Simulation summary

BLYP gives tetragonal Rb2MgI4 (I4/mmm) a V/N of 49 A^3/atom.
DFT (PBEsol) predicts that Pb4CGe3 (P-4m2) (remark: metallic, and in good metals electrons carry most of the heat; the lattice part leaves out scattering by electrons, so may be too high) has a min. optical phonon freq. at Γ (imag. as negative) of 23.33 1/cm, a lattice thermal conductivity at 300 K, averaged over x, y and z of 3.523 W m-1 K-1, a phonon thermal conductivity perpendicular to the c-axis at 300 K of 3.881 W m-1 K-1, a lattice thermal conductivity κ_L along c at 300 K of 2.808 W m-1 K-1 and a κ_l,avg (300 K, no isotope scattering) of 3.559 W m-1 K-1.
SevenNet-l3i5 (machine-learned potential) predicts that tetragonal SrCuF4 (I4/mcm) has a heat of formation of -2.8 eV per atom.
DFT (r2SCAN) predicts that LaBiInS4Cl (Cm) has a heat of formation of -1.4 eV per atom.
DFT (r2SCAN) predicts that MgSc3Mn2 (P4/mmm) (remark: doubtful: it relaxed to a cell whose proportions differ from the given one's by over 8%) has a magnetization M of 1.0 μB per atom.
DFT (PBEsol) predicts that rhombohedral KLi2P (R3m) has a calculated electronic band gap of 0.4 eV.
DD-r2SCANH predicts that Ba2AuSb (R-3m) has a calculated electronic band gap of 1.1 eV.
HISS predicts that tetragonal Mg3Si2 (P4/mbm) has a mean density of states in a window of roughly ±0.2 eV centred on E_F of 0.223 states/eV per atom.
PET-OMAD-S (machine-learned potential) predicts that cubic Ti4N (Pm-3m) has a G_H of 63.81 GPa, a Hill-averaged Young's modulus of 167.9 GPa, an elastic constant C11 of 215.7 GPa, an elastic constant C12 of 120.0 GPa, an elastic constant C44 of 77.39 GPa and a VRH Poisson's ratio of 0.316.
SevenNet-l3i5 (machine-learned potential) predicts that Cu3Au-type Pt3In has a V/N of 17 A^3/atom. In experiments on Pt3In (Pm-3m), the volume is 15.86 Å³/atom (diffraction).
HSE06+BSE predicts that perovskite KTaO3 (+1% uniaxial deformation along [110]) has a RI at 589 nm (incl. excitons) of 2.384. Measurements on unstrained KTaO3 (Pm-3m) find a refractive index of 2.2256 (single crystal, at 633 nm, refractive index at 1539 nm).
DFT (PBEsol) gives trigonal SrBi2S6 (P-31m) a heat of formation of -0.3 eV per atom.
DFT (r2SCAN) predicts that monoclinic Li2ZnSnSeTe3 (Cm) has a heat of formation of -0.7 eV per atom.
DFT (r2SCAN) predicts that Ta4ZnPd5 (Cmmm) has a heat of formation of -0.2 eV per atom.
WC predicts that tetragonal Ba2TaSnO6 (P4/mmm) (+1.5% uniaxial deformation along [110]) has a V/N of 15 A^3/atom.
hybrid DFT (HSE06) predicts that trigonal WNb3Se4Te4 (P3m1) (remark: doubtful: it includes the strain energy of another functional's geometry) has a heat of formation of -0.6 eV per atom.
PET-MAD-S 1.6 (machine-learned potential) predicts that tetragonal Sr2PtSe (P4/mmm) has an elastic constant C44 of 17.97 GPa, a VRH Poisson's ratio of 0.249, an isotropic aggregate V_P of 3.567 km/s, a transverse wave speed c_T in a polycrystalline solid of 2.061 km/s and a Debye characteristic temperature from elastic data of 219.9 K.
hybrid DFT (HSE06) gives cubic LiAgZnIn (F-43m) (remark: without LO-TO splitting) a highest optical phonon frequency at Γ of 303 1/cm.
optB88-vdW gives trigonal Ti3Se4Te2 (P3m1) a calculated electronic band gap of 0.0 eV.
DFT (PBEsol) predicts that orthorhombic Co4HfZrGe4 (Cmmm) has a mean density of states in a window of roughly ±0.4 eV centred on E_F of 0.689 states/eV per atom, a G_H of 84.60 GPa, a Hill-averaged Young's modulus of 219.6 GPa, a highest Γ-point phonon frequency of the simulation cell of 353.5 1/cm, an E_mix (ref. Co2ZrGe2 and Co2HfGe2, both I4/mmm) of 0.014 meV/atom and a VRH Poisson's ratio of 0.298.
DFT-LDA predicts that cubic Mg6TiO8 (Fm-3m) has a V/N of 10 A^3/atom.
DFT (r2SCAN) predicts that TiMoNiAl (F-43m) (remark: doubtful) has a λ of 0.999 and an electron mean free path at 300 K of 1.365 nm.
DFT (r2SCAN) predicts that LaScZn4 (P6/mmm) has a V/N of 20 A^3/atom.
OFR2 predicts that monoclinic ZnInGa3 (Cm) has a mean density of states in a window of roughly ±0.2 eV centred on E_F of 0.352 states/eV per atom.